orthorhombic La2CeAu2Zn2Si4 in Immm by r2SCAN => field gradient's asymmetry (La) 0.68, highest NQR line (La) 3.95 MHz, field gradient Vzz (Au) 29.7 ×10²¹ V/m², field gradient's asymmetry (Au) 0.21
Sn2O(CN2) in Pccn, Sb on Sn's site, in equilibrium with the phases into which the crystal would decompose by r²SCAN with HSE06 band edges (remark: further charges may be stable) => formation energy with Fermi level at valence band top (charge +1) 0.02 eV
tetragonal HfZr3O8 in I-42m, Hf-site Al (Al_{Hf}), growth conditions most conducive to defect formation by r²SCAN with HSE06 band edges => formation energy with Fermi level at valence band top (charge +3) -1.44 eV, formation energy with Fermi level at valence band top (charge +2) -0.54 eV, formation energy with Fermi level at valence band top (charge +1) 0.57 eV, formation energy with Fermi level at valence band top (charge 0) 2.37 eV, formation energy with Fermi level at valence band top (charge -1) 3.36 eV
BaLa5 in P4/mmm by r2SCAN => net moment 0.00 μB/atom
tetragonal Ni12ZnIn3 in P4/mmm by r²SCAN+SOC => magnetic anisotropy constant 0.079 MJ/m³, magnetic anisotropy field 0.75 T
tetragonal Sm2InGe2 in P4/mbm by r2SCAN => energy of formation -0.84 eV/atom
tetragonal CuHg2BSe4 in I-4 by HSE06+SOC => undoped Seebeck coefficient (a, 300 K) -870 μV/K, undoped Seebeck coefficient (a, 600 K) -442 μV/K, undoped Seebeck coefficient (a, 900 K) -298 μV/K, undoped Seebeck coefficient (c, 300 K) -777 μV/K, undoped Seebeck coefficient (c, 600 K) -369 μV/K, undoped Seebeck coefficient (c, 900 K) -230 μV/K
cubic AuIn2 in Fm-3m by MS2 => energy of formation -0.27 eV/atom; vs measured: formation enthalpy = -18 kcal/mol (298.15 K)
hexagonal Y3Rh9Sn3Si2 in P-62m by HSE06+SOC => undoped Seebeck coefficient (300 K) -4 μV/K, undoped Seebeck coefficient (600 K) -8 μV/K
BaSr3In2 in Pmc21 by r2SCAN => field gradient Vzz (Ba) 6.00 ×10²¹ V/m², field gradient's asymmetry (Ba) 0.47, quadrupole coupling size (Ba) 34.2 MHz, highest NQR line (Ba) 17.7 MHz
monoclinic Cu2MnSnTe2Se2 in C2 by r²SCAN+rVV10 => rms displacement at 298 K (Sn, a) 0.107 Å, rms displacement at 298 K (Sn, b) 0.112 Å, rms displacement at 298 K (Sn, c) 0.112 Å, rms displacement at 298 K (Te, a) 0.114 Å, rms displacement at 298 K (Te, b) 0.114 Å, rms displacement at 298 K (Te, c) 0.115 Å
Heusler ScPd2Sn in Fm-3m, neutral vacancy on the Sn sublattice (V_{Sn}), tin-rich environment by r2SCAN (remark: ends as Pd on Sn's site beside a vacancy of Pd) => defect formation energy 1.58 eV
rhombohedral La2Ni3Ir in R-3m by r2SCAN => field gradient Vzz (La) 0.95 ×10²¹ V/m², quadrupole coupling size (La) 4.75 MHz, highest NQR line (La) 1.02 MHz
tetragonal BaHfN2(001)/cotunnite-type BaH2(001) stack by r²SCAN+rVV10 with HSE06 band edges (remark: this method missed its lab check) => conduction offset (film less substrate) -0.04 eV
SnS2 in R-3m, holes by HSE06+SOC => Seebeck coefficient at 300 K (doping 1e+18 per cm³) 721 μV/K, Seebeck coefficient at 300 K (doping 1e+19 per cm³) 522 μV/K, Seebeck coefficient at 300 K (doping 1e+20 per cm³) 326 μV/K, Seebeck coefficient at 300 K (doping 1e+21 per cm³) 139 μV/K
monoclinic Hf4Mn2In5 in P2/m by r2SCAN => Curie temperature 273 K
tetragonal Sr2CaAl in P4mm by r2SCAN => field gradient Vzz (Ca) 0.41 ×10²¹ V/m², quadrupole coupling size (Ca) 0.403 MHz, highest NQR line (Ca) 0.086 MHz, field gradient Vzz (Al) -1.23 ×10²¹ V/m², quadrupole coupling size (Al) 4.36 MHz, highest NQR line (Al) 1.31 MHz
AgAlTe2 in Pmn21 by GW (G0W0 from r²SCAN) => calculated band gap 0.96 eV; vs measured: AgAlTe2 (I-42d): band gap = 2.35 eV
In2CrTe4 in P-3m1 by r²SCAN+SOC => magnetic anisotropy constant 0.29 MJ/m³, magnetic anisotropy energy 0.41 meV per magnetic atom
ML Bi2Se3 supported on Zn(0001) by r²SCAN+rVV10 with HSE06 band edges (remark: this method failed a lab check: a barrier's change between two contacts, against spectra) => electron barrier -0.84 eV
double perovskite NaSm2IrO6, iridium-193 Mössbauer spectra by r2SCAN => isomer shift against Ir metal (Ir) 0.02 mm/s, quadrupole splitting (Ir) 4.44 mm/s, field gradient Vzz (Ir) 28.6 ×10²¹ V/m², field gradient's asymmetry (Ir) 0.20
alpha-quartz germanium(IV) oxide in P3121, Ge-site Y next to Ge-site Y (Y_{Ge}–Y_{Ge}) by r2SCAN (remark: Y_Ge–Y_Ge(-2) is lower with its parts further apart; Y_Ge–Y_Ge(-2) may not be converged; Y_Ge can rearrange into a lower defect) => binding energy (positive if they attract) (Y_Ge(-1) + Y_Ge(-1) → Y_Ge–Y_Ge(-2)) -0.15 eV
a-Si27.2Al10.7La3.3O25.9N33 by r²SCAN+U with HSE06's shift (remark: a learned potential made the glass) => calculated Tauc gap 4.817 eV, refractive index at 633 nm 1.881
Ni6ZnIn in P4/mmm by r²SCAN+SOC => magnetic anisotropy constant 0.014 MJ/m³, magnetic anisotropy energy 0.0014 meV per magnetic atom
brannerite cadmium metavanadate, vanadium-site Si (Si_{V}) by r²SCAN with HSE06 band edges => transition level above valence band (+2/+1) 0.75 eV
monoclinic BaIn2As2 in P2/m by HSE06+SOC => undoped carriers of each sign (300 K) 6.7e+12 per cm³
trigonal Hg4CdS5 in P3m1, conduction electrons by r²SCAN+SOC (remark: The undoped crystal's own electrons and holes change the coefficient by 10 μV/K or more up to 10¹⁸ per cm³ at 600 K and up to 10¹⁹ at 900 K, and the second set's often at heavier doping and lower temperature too. Those values hang on the gap, and on giving electrons and holes the same relaxation time. r2SCAN usually makes a gap too narrow) => highest power factor over relaxation time (with a coefficient of at least 100 microvolt per K, 300 K) 0.58 ×10¹⁰ W/(m K² s), highest power factor over relaxation time (with a coefficient of at least 100 microvolt per K, 600 K) 1.6 ×10¹⁰ W/(m K² s)
tetragonal Cu4Au in I4/m, gold-197 Mössbauer spectra by r2SCAN => quadrupole splitting (Au) 0.32 mm/s, field gradient Vzz (Au) 2.98 ×10²¹ V/m², field gradient's asymmetry (Au) 0.00
InAs0.5P0.3125Sb0.1875–In0.1875Ga0.8125P0.25Sb0.75 heterointerface grown on InAs(001) by HSE06+SOC => electron barrier from the first layer into the second 0.523 eV, calculated second layer's gap 0.505 eV
monoclinic iron monosilicide (FeSi) in C2/m by r²SCAN+SOC => orbital moments (spins along b, Fe) 0.042 μB, orbital moments (spins along [−0.32 0 1], Fe) 0.039 μB
cubic SiGe(110)/rhombohedral BiI3(01-12) stack by r²SCAN+rVV10 with HSE06 band edges (remark: this method missed its lab check) => conduction offset (film less substrate) 0.64 eV
RbCr(SO4)2 in P-3, at 300 K by r²SCAN+U => frequency below which heat is carried (50%) 68 cm-1